| Formula | Symmetry | System | Method | Remark | Formation energy [eV per atom] | experimental value |
|---|---|---|---|---|---|---|
| LaCu$_3$Ni$_2$ | Cmmm | - | SCAN | doubtful: it includes the strain energy of another functional's geometry | -0.22 | LaCu3Ni2 (P6/mmm): formation enthalpy = -107.5 kJ/mol (298 K) |
| TiVCo$_2$Si$_2$ | Pmn2$_1$ | - | DFT-r2SCAN | doubtful: it includes the strain energy of another functional's geometry | -0.65 | - |
| YScIn$_2$N$_4$ | Cm | - | DFT-r2SCAN | - | -1.01 | - |
| Mo2Cr | I4/mmm | - | DFT-r2SCAN | doubtful: it includes the strain energy of another functional's geometry | 0.17 | - |
| ThAlPt$_2$ | Cmcm | - | DFT-r2SCAN | - | -1.12 | - |
| Hf6ZrN7 | C2/m | - | DFT-PBEsol | doubtful: it includes the strain energy of another functional's geometry | -1.96 | - |
| Cu$_2$GaAlO$_4$ | P$\bar{3}$m1 | - | MACE-MPA-0 (machine-learned potential) | - | -1.83 | - |
| MgCdZnS$_3$ | C222$_1$ | - | DFT-r2SCAN | doubtful: it includes the strain energy of another functional's geometry | -1.13 | - |
| NaLi$_5$Sb$_2$ | P3m1 | - | DFT (LDA) | - | -0.63 | - |
| WMoTe3S | - | sheet | SevenNet-l3i5 (machine-learned potential) | - | -0.33 | - |
| beta-Si3N4 | P63/m | - | r2SCAN+D4 | doubtful: it includes the strain energy of another functional's geometry | -1.39 | formation enthalpy = -1.226 eV/atom (powder, 298.15 K, fluorine combustion calorimetry) |
| RuRhO$_4$ | P2$_1$/c | - | SevenNet-l3i5 (machine-learned potential) | - | -0.90 | - |
| HfGeO$_4$ | I4$_1$/a | - | DFT-PBEsol | - | -2.66 | - |
| ZrTiInC | P$\bar{6}$m2 | - | PET-OMat-S (machine-learned potential) | - | -0.69 | - |
| orthorhombic RuTe$_2$ | - | - | DFT-PBEsol | - | -0.35 | RuTe2 (pyrite type, Pa-3): formation enthalpy = -179 kJ/mol (298 K) |
| MoSeS | - | isolated sheet | rSCAN | doubtful: it includes the strain energy of another functional's geometry | -0.85 | - |
| Y$_5$Ru$_2$ | C2/c | - | DFT-PBE | doubtful: it includes the strain energy of another functional's geometry | -0.31 | formation enthalpy = -191 kJ/mol (give or take 0.032, by direct-synthesis calorimetry) |
| SnGeSi$_6$O$_{16}$ | Fmmm | - | DFT-r2SCAN | doubtful: it includes the strain energy of another functional's geometry | -2.55 | - |
| HfSn$_2$S$_6$ | C2/m | isolated sheet, 1-layer-thick film | PET-OMat-S+D3(BJ) (machine-learned potential) | - | -0.82 | - |
| HfSSe | P3m1 | - | DFT (LDA) | doubtful: it includes the strain energy of another functional's geometry | -1.53 | - |
| CsGeI$_3$ | P4/mbm | - | revPBE+D3(BJ) | - | -1.35 | - |
| rhombohedral K$_2$Sn$_2$O$_3$ | R$\bar{3}$m | - | DFT-PBE | - | -1.45 | - |
| Cd$_2$PCl | P3m1 | - | r2SCAN+D3(BJ) | doubtful: it includes the strain energy of another functional's geometry | -0.46 | - |
| Pb$_4$Te$_3$Se | - | isolated sheet | DFT-PBE | - | -0.36 | - |
| vacancy-ordered double perovskite Rb$_2$SnCl$_6$ | - | - | PET-OMAD-S (machine-learned potential) | - | -1.54 | formation enthalpy = -1529 kJ/mol (single crystal, 298 K) |
| CsKGeF$_6$ | P3m1 | - | PET-MAD-S 1.6+D3(BJ) (machine-learned potential) | - | -3.03 | - |
| Mg5CdO6 | C2/m | - | DFT-r2SCAN | doubtful: it includes the strain energy of another functional's geometry | -2.68 | - |
| Pd$_2$TeS$_3$ | P2$_1$ | - | optB88-vdW | doubtful: it includes the strain energy of another functional's geometry | -0.26 | - |
| FePbGeTaO6 | #216 | - | BLYP | doubtful | -1.75 | - |
| Ti3Ta2Ru5 | P2/m | - | rSCAN | doubtful: it includes the strain energy of another functional's geometry | -0.64 | - |
| TaVN$_2$ | P321 | - | DFT-PBEsol | - | -1.27 | - |
| Na2AlGaSi4O12 | No. 5 | - | PBEsol+D3(BJ) | doubtful: it includes the strain energy of another functional's geometry | -2.67 | - |